CuWO4 in P-1; PBE; atomic volume: 11.9 Å^3/atom [experimental value: volume = 11.10 Å³/atom (diffraction)]
CuO in P42/mmc; PBEsol; atomic volume: 10.7 Å^3/atom [experimental value: CuO (C2/c): volume = 10.13 Å³/atom (diffraction)]
Cd2NF in R-3m, +1% strain applied along the [0001] axis; PBEsol; atomic volume: 14.2 Å^3/atom
BiTeCl in P63mc, -0.75% uniaxial strain along [0001]; rVV10; atomic volume: 33.5 Å^3/atom
Ti3Pb in P63/mmc; EAM (force field); atomic volume: 22.1 Å^3/atom
GaAl2As3 in P3m1, biaxial ε_∥ = +1%, (11-20) plane; PBEsol; atomic volume: 23.3 Å^3/atom
Pt3Cd3Sn2 in Pm, +3% strain applied along the [001] axis; PET-OMAD-S (machine-learned potential); atomic volume: 19.1 Å^3/atom
Al2GeSiO7 in Cm; SevenNet-l3i5 (machine-learned potential); atomic volume: 10.7 Å^3/atom
Cr3Mn3Zn2C2 in P-4m2; MACE-MPA-0 (machine-learned potential); atomic volume: 11.7 Å^3/atom
ordered Sn1.5Ge0.5C in P3m1, biaxial ε_∥ = -2.4%, (0001) plane; revPBE+D3(BJ); atomic volume: 19.1 Å^3/atom
SnGeSi4 in P3m1; r2SCAN; atomic volume: 22.8 Å^3/atom
InBi in P63/mmc; PBE; atomic volume: 32.0 Å^3/atom [experimental value: InBi (P4/nmm): volume = 29.88 Å³/atom (diffraction)]
HfWTi2O8 in Imm2, -0.8% strain applied along the [010] axis; SevenNet-l3i5 (machine-learned potential); atomic volume: 11.6 Å^3/atom
chalcostibite-type CuSbSe2; r2SCAN; atomic volume: 24.0 Å^3/atom
Hf2ZrTiO8 in P-42m; MACE-MPA-0 (machine-learned potential); atomic volume: 11.0 Å^3/atom
ordered MgS0.8Se0.2 in Imm2; PBEsol; atomic volume: 23.2 Å^3/atom
rutile WO2 in P42/mnm, external pressure of 2.5 GPa; PBE; atomic volume: 11.0 Å^3/atom [experimental value: WO2 (P21/c) at ambient pressure: volume = 11.09 Å³/atom (diffraction)]
Tl2CrO2F in P-3m1; PBE+U; atomic volume: 15.5 Å^3/atom
HfZrNb2O8 in P-4m2, biaxial ε_∥ = +1.5%, (001) plane; PBE; atomic volume: 11.3 Å^3/atom
hexagonal MoP, +1.6% strain applied along the [11-20] axis; PET-MAD-S 1.6 (machine-learned potential); atomic volume: 14.6 Å^3/atom [experimental value: unstrained MoP (P-6m2): volume = 14.35 Å³/atom (diffraction)]
SrAl2HfO6 in P4/mmm; r2SCAN+rVV10; atomic volume: 9.9 Å^3/atom
Pb2NbSnO6 in P4/mmm; SevenNet-l3i5 (machine-learned potential); atomic volume: 14.0 Å^3/atom
D022 TiAl3; r2SCAN; atomic volume: 15.6 Å^3/atom
NaS in P63/mmc, atoms initially in the NiAs-type arrangement; PET-OMat-S (machine-learned potential); atomic volume: 20.5 Å^3/atom [experimental value: NaS (R-3m): volume = 26.23 Å³/atom (diffraction)]